Simulation summary

With GGA-PBEsol, we obtain for orthorhombic SrPbZrTiO₆ (space group Pmm2, #25) a calculated smallest direct gap of 2.783 eV.
Calculations on CdZnS2 (space group P3m1) (-4.5% biaxial strain in the (0001) plane) with PBE+D3(BJ) yield a calculated smallest direct gap of 1.047 eV.
With TASK, we obtain for triclinic Zr₃Se₂S₄ (space group P1̄, #2) (+1% isotropic strain within the (001) plane) a calculated smallest direct gap of 1.924 eV.
With GGA-PBEsol, we obtain for tetragonal Li₂HfWO₆ (space group P4/m, #83) a calculated smallest direct gap of 2.186 eV.
Calculations on rhombohedral In₈N₇As (space group R3, #146) with HSE06@PBE (remark: doubtful: the step to a band edge, which was taken from another method's bands, may not hold here) yield a calculated smallest direct gap of 0.262 eV.
With GGA-PBEsol, we obtain for monoclinic ordered MgGe₀.₅Sn₀.₅N₂ (space group Pc, #7) (+2% isotropic strain within the (001) plane) a calculated smallest direct gap of 1.515 eV.
With GGA-PBEsol, we obtain for SnO2 (space group P3221) a calculated smallest direct gap of 1.820 eV. When SnO2 (P42/mnm) is measured, the band gap is 3.59 eV.
With GW (G0W0 from PBE), we obtain for trigonal ordered In₀.₂₅Ga₀.₇₅P (space group P3m1, #156) a calculated smallest direct gap of 1.506 eV.
Calculations on orthorhombic ScCa₂TaO₆ (space group Pmm2, #25) with GGA-PBEsol yield a calculated smallest direct gap of 2.936 eV.
With HSE06@PBE, we obtain for a sheet of Bi2Se2Te a calculated smallest direct gap of 1.688 eV.
With r²SCANh, we obtain for orthorhombic TiZr₂O₆ (space group Immm, #71) (pressure: 6 GPa) a calculated smallest direct gap of 3.077 eV.
Calculations on monoclinic ordered Cd₀.₅Zn₀.₅Al₂O₄ (space group Cm, #8) (shear strain of +2.25% between the [010] and [100] directions) with GGA-PBEsol yield a calculated smallest direct gap of 1.972 eV.
With rVV10, we obtain for zincblende MgO a calculated smallest direct gap of 3.430 eV. Experimentally, MgO (rocksalt, Fm-3m) has a band gap of 7.5 eV (direct).
Calculations on hexagonal MgSe (space group P6₃mc, #186) with LAK yield a calculated smallest direct gap of 3.635 eV. In the lab, MgSe (zincblende, F-43m) shows a band gap of 4.0 eV.
Calculations on rhombohedral MgAs₂TiS₆ (space group R3, #146) with r²SCAN yield a calculated smallest direct gap of 1.284 eV.
Calculations on rhombohedral CuGaO₂ (space group R3̄m, #166) (constrained to the CuInO₂ lattice) with HSE yield a calculated smallest direct gap of 2.387 eV. Experiment gives unstrained CuGaO2 (Pna21) a band gap of 1.47 eV (powder, diffuse reflectance absorption edge).